DFT results

We ran r²SCAN on Zn₂TiSb in I-4m2 and found that its mass per unit volume is 7.359 g cm⁻³, its average nearest-neighbor distance is 2.771 Å, its unit-cell edge length a is 3.919 Å, its unit cell dimension c is 8.829 Å and its average Ti-site bond length (12 nearest neighbors) is 2.891 Å.

We ran GGA-PBEsol on Ge₃PO₄F₃ in P1 (remark: without LO-TO splitting) and found that its top zone-centre optical mode is 1039 1/cm.

When Zn₂Cd₂S₃Se in Pm is calculated with HSE, the theoretical band-gap energy is 2.4 eV.

When ZrPd2Hg in Fmmm is calculated with PET-OMAD-S (machine-learned potential), the highest zone-center phonon frequency of the computed cell is 192.7 1/cm.

We ran GGA-PBEsol on Hg₂SiGeSe₂ in Pc and found that its highest zone-center phonon frequency of the computed cell is 274.6 1/cm.

We ran PBEsol+D3(BJ) on SnHgCu₂Se₂Te₂ in Fmm2 and found that its theoretical band-gap energy is 0.0 eV.

We ran DFT-LDA on CoAg₃ in I4/mmm (remark: not the ground state) and found that its theoretical band-gap energy is 0.0 eV.

When AlGa₃P₃Sb in Amm2 is calculated with HSE, the theoretical lowest direct bandgap is 1.153 eV.

When Cs3PS3 in R3m is calculated with HSE, the theoretical lowest direct bandgap is 3.476 eV.

When PtSeTe in C2/m is calculated with rVV10, the D(E) averaged from about 0.2 eV below to about 0.2 eV above E_F is 0.393 states/eV per atom.

When Fe7Al2 in P-3m1 (+2.4% biaxial strain in the (0001) plane) is calculated with r²SCAN+rVV10, the D(E) averaged from about 0.2 eV below to about 0.2 eV above E_F is 0.499 states/eV per atom, the spin polarisation near the Fermi level is -39.77 % and the largest local spin magnetic moment μ_spin is 2.668 μB.

When AlCuIrNb in F-43m is calculated with HISS, the ν_H is 0.381.

We ran DFT-LDA on BiRh₂Fe₂Ba₂As₃ in C2 and found that its mean atomic volume is 21 Å3/atom.

When VYOSe₂ in C2/m (at 5 GPa) is calculated with r²SCAN, the total magnetic moment per atom is 0.4 μB/atom.

When HgCd4Te5 (alloy, F-43m) is measured, the band gap is 1.05 eV (300 K, optical transmission). When HgCd₄Te₅ in Imm2 is calculated with HSE, the theoretical lowest direct bandgap is 1.151 eV.

We ran SevenNet-0 (machine-learned potential) on Sr4Cd4SiGe3 in I4mm and found that its elastic stiffness constant C44 is 16.63 GPa, its ν_H is 0.350, its polycrystalline P-wave velocity is 3.431 km/s, its polycrystalline shear wave velocity is 1.649 km/s and its Debye temperature derived from elastic moduli is 184.5 K.

When InHf₂C in R3m is calculated with DFT-LDA (remark: doubtful: it includes the strain energy of another functional's geometry), the ΔE (vs. P63/mmc phase) is 26.57 meV per atom.

When CdHf3N4 in Pm-3m is calculated with PET-MAD-S 1.6 (machine-learned potential), the ΔE_f is -1.4 eV/atom.

We ran DFT-LDA on PbMgSe2 in R3m and found that its effective mass of electrons is 0.29 m_e.

We ran SevenNet-0 (machine-learned potential) on YSc3Zn4 in P4/mmm and found that its bulk modulus is 69 GPa.

When PtMn₂Mo in P4/mmm (cell parameters taken from CrMn₂Pt) is calculated with r²SCAN (remark: doubtful: a control may not isolate what it is meant to, or may not be quite as described; without LO-TO splitting), the top zone-centre optical mode is 263 1/cm.

When Cd₂Si₂PSb₃ in C2 is calculated with PBEsol0+SOC, the theoretical band-gap energy is 1.6 eV.

When TaTi₂Ge in Fm-3m is calculated with MACE-MPA-0 (machine-learned potential), the isotropic shear modulus μ (Hill approximation) is 53.86 GPa, the E_Hill is 147.7 GPa, the elastic stiffness constant C11 is 223.0 GPa, the elastic stiffness constant C12 is 174.7 GPa, the elastic stiffness constant C44 is 91.35 GPa and the ν_H is 0.371.

When ZnAgSH in R-3m is calculated with optB88-vdW, the mean atomic volume is 16 Å3/atom.